hexagonal K3Sb: calculated and measured properties

Lattice constant a. Calculations give 6.02 Å with DFT-PBEsol, 5.893 Å with DFT (LDA), 6.086 Å with DFT-HSE06, 6.108 Å with DFT-PBE and 6.076 Å with DFT-r2SCAN. Measurements give 6.037 Å (Na3As type).

Formation energy. Calculations give -0.406 eV/atom with DFT-PBEsol, -0.463 eV/atom with optB86b-vdW, -0.52 eV/atom with the RPA on formation and cohesion (on r2SCAN's orbitals), -0.459 eV/atom with DFT (LDA), -0.408 eV/atom with PET-OMAD-S (machine-learned potential), -0.413 eV/atom with MS2, -0.551 eV/atom with r2SCAN+rVV10, -0.553 eV/atom with DFT-r2SCAN, -0.509 eV/atom with HSE06+D3, -0.41 eV/atom with PET-OMat-S (machine-learned potential), -0.52 eV/atom with PW91 and -0.439 eV/atom with PET-OMAD-S+D3(BJ) (machine-learned potential). Measurements give -45 kcal/mol, or -0.488 eV/atom (formation enthalpy, Na3Bi type, 298 K), -188 kJ/mol, or -0.487 eV/atom (formation enthalpy, hexagonal DO18, 298 K) and -180 kJ/mol, or -0.47 eV/atom (formation enthalpy, 298 K, thermochemical tables).

Volume. Calculations give 44.21 Å³/atom with PET-OMat-S (machine-learned potential), 43.54 Å³/atom with PBE+D3, 41.07 Å³/atom with CHGNet 0.3.0+D3(BJ) (machine-learned potential), 39.03 Å³/atom with DFT (LDA), 44.22 Å³/atom with MS1, 43.05 Å³/atom with MS2, 41.78 Å³/atom with optB86b-vdW, 42.03 Å³/atom with the RPA on the volume (on r2SCAN's orbitals), 43.79 Å³/atom with DFT-PBE, 43.32 Å³/atom with DFT-HSE06, 43.01 Å³/atom with DFT-r2SCAN, 44.04 Å³/atom with SevenNet-l3i5 (machine-learned potential), 45.83 Å³/atom with revPBE and 41.93 Å³/atom with DFT-PBEsol. In the lab it is 42.02 Å³/atom (diffraction).

Lattice constant c. Calculations give 10.44 Å with DFT (LDA), 10.84 Å with DFT-PBE, 10.77 Å with DFT-r2SCAN, 10.69 Å with DFT-PBEsol and 10.8 Å with DFT-HSE06. Experiment gives 10.69 Å (α) and 10.693 Å (Na3As type).

Density. Calculations give 2.52 g/cm³ with HSE06+D3, 2.529 g/cm³ with DFT (LDA), 2.247 g/cm³ with DFT-PBE, 2.367 g/cm³ with DFT-PBEsol, 2.36 g/cm³ with r2SCAN+rVV10, 2.38 g/cm³ with optB86b-vdW, 2.305 g/cm³ with DFT-r2SCAN and 2.291 g/cm³ with DFT-HSE06. Experiment gives 2.35 g/cm³ (hexagonal, calculated from crystal structure) and 2.36 g/cm³ (hexagonal, X-ray density).

Band gap. Calculations give 0.33 eV with BEEF-vdW, 1.50 eV with PBE0, 0.42 eV with optB88-vdW, 0.98 eV with DFT-HSE06, 0.83 eV with GW (G₀W₀@PBE), 0.43 eV with DFT-PBE, 1.70 eV with mBJ, 0.84 eV with MS1, 1.51 eV with PBE0@PBE, 0.80 eV with DFT-r2SCAN, 0.32 eV with PBE+SOC, 1.64 eV with PBEsol0, 0.42 eV with DFT-PBEsol and 0.44 eV with DFT (LDA). Experiment gives 1.1 eV (hexagonal, Na3As type, n-type).